Simulation summary

CsNbO3 (space group P4mm) by r2SCAN (remark: without LO-TO splitting) => highest zone-center phonon 863 cm-1
AgCd₂GaSe₄ (space group #121) by MACE-MPA-0 (machine-learned potential) => bulk modulus 42 GPa
Mg₂NiAg (space group #225) by BLYP => theoretical band gap 0.00 eV
Al₂B₃N₅ (space group #44), at p = 3 GPa by rSCAN => theoretical band gap 3.76 eV
IBr3 (space group P-1), at 2 GPa by r2SCAN+D3(BJ)-ATM => theoretical smallest direct gap 1.103 eV
2H-zinc(II) sulfide, [0001], [112̄0] shear strain component = +4.5% by r2SCAN => mean lattice thermal conductivity at 300 K 32.30 W/(m K), lattice thermal conductivity across the c axis at 300 K 32.22 W/(m K), lattice thermal conductivity along the c axis at 300 K 32.45 W/(m K), mean lattice thermal conductivity at 300 K with a single isotope of each element 35.42 W/(m K) [expt.: unstrained ZnS (wurtzite, P63mc): thermal conductivity = 27 W/(m K) (in the basal plane); unstrained ZnS (zincblende, F-43m): thermal conductivity = 26.4 W/(m K) (273 K, mineral), thermal conductivity = 26.4 W/(m K) (273 K, natural mineral)]
Pd4AuCuSn2 (space group Amm2) by SevenNet-l3i5 (machine-learned potential) => formation energy -0.37 eV/atom
PtRh₄Ti₅ (space group #123) by HSE06 (remark: without LO-TO splitting) => highest zone-center phonon 303 cm-1
LaY₃O₄F₄ (space group #107) by PBEsol (remark: doubtful: the cell and its end members may not have kept one structure) => energy of mixing from YOF and LaOF in the P4/nmm structure 17.08 meV/atom
Pb₂ZnSnTe₄ (space group #166) by PBEsol => elastic constant C33 69.98 GPa, elastic constant C44 20.02 GPa, Poisson's ratio (Hill average) 0.372, longitudinal speed of sound in a polycrystal 2.948 km/s, transverse speed of sound in a polycrystal 1.330 km/s, elastic Debye temperature 143.8 K
CuAlSnSe₄ (space group #82), +2% (001) biaxial strain, out-of-plane dimension fixed by PBEsol => lowest optical phonon at the zone centre (negative if imaginary) 63.76 cm⁻¹
Mg3Cu2In (space group P4/mmm), -1.5% biaxial strain in the (001) plane by HSE06 => theoretical band gap 0.00 eV
Mg₃ZnSe₄ (space group #166) by r2SCAN => theoretical smallest direct gap 1.827 eV
Zr6ScGa2O3 (space group C2/m) by r2SCAN => volume 16.7 Å³/atom
Mg₂ScPb (space group #123) by r2SCAN+SOC => formation energy -0.32 eV/atom
Cs5K3S2Se2 (space group Cm), -1.2% uniaxial strain along [100] by r2SCAN => static dielectric constant 6.7
HgTl2PbBr4 (space group C2/m), -2.25% biaxial strain in the (010) plane by r2SCAN => lattice constant a 13.55 Å, lattice constant b 4.641 Å, lattice constant c 9.247 Å, density 6.974 g/cm³, mean distance to the nearest neighbour 3.120 Å, shortest distance from Tl to its first shell of neighbours 3.210 Å
La2N (space group P-3m1) by HSE06 (remark: without LO-TO splitting) => highest zone-center phonon 344 cm-1
LaY₃P₄ (space group #221) by r2SCAN => shear modulus (Hill average) 58.63 GPa, Young's modulus (Hill average) 143.0 GPa, highest zone-centre vibration of the computed cell 285.8 cm⁻¹, energy of mixing from LaP and YP in the Fm-3m structure 41.75 meV/atom, Poisson's ratio (Hill average) 0.220, longitudinal speed of sound in a polycrystal 5.996 km/s
RbNaMgCl₄ (space group #107) by r2SCAN => hole mass (harmonic mean over directions) 2.230 m_e
SnSiS₂Se₂ (space group #5) by LDA => volume 24.8 Å³/atom
Ge₃As₄ (space group #227) by PET-OMat-S (machine-learned potential) => volume 23.1 Å³/atom
MgYAu₂ (space group #123) by optB88-vdW => density of states within about 0.4 eV of the Fermi level 0.518 states/eV per atom
L21 ZrCu₂In by r2SCAN => density 8.496 g/cm³, mean distance to the nearest neighbour 2.765 Å, lattice constant a 6.386 Å, mean distance from the In site to its 8 nearest neighbours 2.765 Å [expt.: a = 6.37 Å (diffraction)]